DD-RSH-CAM run on B4P3As in I-42m, -3% uniaxial strain along [001], other dimensions held finished: theoretical E_g^dir = 1.551 eV
r2SCAN meta-GGA run on yttrium pentaphosphide in P21/m, +3% [100] uniaxial strain, lateral dimensions fixed finished: E_strained − E_unstrained = 6.113 meV per atom, tension-positive uniaxial stress = 3.207 GPa
LAK run on sodium calcium bromide (Na2CaBr4) in I4/mmm finished: E_f = -1.98 eV atom⁻¹
GGA-PBEsol run on CsCl-type YMg finished: E_f = -0.10 eV atom⁻¹; vs experiment: formation enthalpy -25.2 kJ/mol (powder)